Simulation summary

r2SCAN+rVV10 predicts that the magnesium zinc oxide Mg3ZnO4 (Pm-3m) has a net magnetization of 0.0 Bohr magnetons per atom.

DFT-r2SCAN gives hexagonal Li2O2 (P63/mmc) a volume per atom of 8 Å^3/atom. Measurements on Li2O2 (P63/mmc) find a volume of 8.47 Å³/atom (diffraction).

DFT-r2SCAN predicts that Hf4TeS (P-3m1) (spin polarisation off) has a ΔE_f of -0.8 eV atom⁻¹.

r2SCAN+D4 predicts that BiAsO3 (P21/c) has a bulk elastic modulus of 35 GPa.

DFT-r2SCAN predicts that the (01-15) facet of sodium fluoride Na3F2 (R-3m) has a specific surface energy of 0.2 J/m².

HSEsol predicts that beryllium silicate (I-42d) has a net magnetization of 0.0 Bohr magnetons per atom.

r2SCAN+U gives ZnNi2SeO6 (R-3) a decomposition energy ΔE_d (compound minus competing phases) of 109 meV/atom.

DFT-r2SCAN predicts that Rb2Sc(HPO3)2Cl (P-3m1) has a D_calc of 2.84 g/cm³, a decomposition energy ΔE_d (compound minus competing phases) of 25 meV/atom and a cohesive energy of 4.82 eV atom⁻¹.

DFT-HSE06 predicts that the silver iridium sulfide Ag3Ir5S9 (P-31m) has a calculated E_g^SOC of 1.80 eV, a D_calc of 8.13 g/cm³ and a decomposition energy ΔE_d (compound minus competing phases) of 49 meV/atom.

DFT-r2SCAN predicts that the lead tin oxide PbSn2O6 (Pbcn) has a D_calc of 8.01 g/cm³, a decomposition energy ΔE_d (compound minus competing phases) of 16 meV/atom and a cohesive energy of 4.48 eV atom⁻¹.

HSE06+D3 gives the magnesium cadmium chloride Mg2CdCl6 (P-31m) a volume per atom of 22 Å^3/atom.

DFT-r2SCAN predicts that Sn2In3Au3Pt2Zr5 (010) (Imm2) has a specific surface energy of 1.8 J/m².

DFT-r2SCAN gives forsterite (magnesium orthosilicate) (Pnma) an electronic part of the relative permittivity (ε_el) of 2.73, a frequency of the lowest Γ-point optical mode of 104 cm^-1 and a top of the phonon spectrum at Γ with the LO–TO correction applied of 1078 cm^-1.

r2SCAN+rVV10 gives the thallium scandium selenide TlScSe2 (P63/mmc) a ΔE_f of -1.5 eV atom⁻¹.

r2SCAN with independent particles and HSE06's gap, at 589 nm gives Mg2AsI6Br (P-3) a birefringence Δn at 589 nm for a photon energy below the direct gap of 0.160 and a n at 589 nm (for ħω < direct E_g) of 2.02.

r2SCAN+U predicts that the (11-20) surface of CrThAsO6 (P-31c) has a specific surface energy of 1.4 J/m².